DFT results

crystal & space group & system & functional & result & experiment \\
\hline
ordered W$_{0.2}$Mo$_{0.8}$ & No. 12 & - & r2SCAN & a 13.01 Å; unit-cell edge length b 4.457 Å; unit cell dimension c 2.734 Å; lattice parameter β (conventional cell) 98.03 ° & - \\
HfPtSi & F-43m & (110) surface, 4.3 Å film & PBE & average nearest-neighbour interatomic distance 2.535 Å; height difference between the highest and lowest nuclei in the film 2.151 Å; minimum distance between any two atoms 2.496 Å & - \\
ZrSi3C4 & P3m1 & - & PBEsol & cell volume per atom 11.7 Å^3/atom & - \\
sulvanite-type Cu$_{3}$TaSe$_{4}$ & - & - & PBEsol & ΔE$_{f}$ -0.48 eV per atom & - \\
ordered W$_{0.6}$Mo$_{0.4}$ & - & (100)-cut slab, about 13 Å thick ({211} on the underlying cubic axes), with Ta for the outermost W & PBE & average nearest-neighbour interatomic distance 2.703 Å; distance between the outermost atomic planes 11.50 Å; distance from a substituted site to the nearest host atom in the film 2.655 Å & - \\
Y2In & P63/mmc & - & PET-OMat-S (machine-learned potential) & cell volume per atom 28.4 Å^3/atom & volume = 28.26 Å³/atom (diffraction) \\
TaAl & No. 65 & (010) slab, 14.8 Å film & PBE & computed VBM–CBM gap 0.00 eV & bulk TaAl (phase not stated): band gap = 0 eV (metallic, no gap) \\
1T-SnS$_{2}$ & - & - & rVV10 & ω$_{max}$(Γ) of the simulation cell 313.4 cm-1 & - \\
MgBrI & P3m1 & sheet, 3 layers & PBE+D3(BJ) & cleaving energy 0.22 J/m² & - \\
Bi$_{2}$O$_{2}$Se & No. 139 & - & PBEsol & cell volume per atom 18.2 Å^3/atom & volume = 18.49 Å³/atom (diffraction) \\
TaWSe$_{4}$ & No. 187 & I$_{Se}$ center (next to 3 Ta), 1 in 16 & rev-vdW-DF2 & substitutional energy 0.03 eV & - \\
LuGaAl$_{2}$O$_{6}$ & No. 146 & Si$_{Ga}$ center, 1 in 4 & SevenNet-l3i5 (machine-learned potential) & substitutional energy 0.08 eV & - \\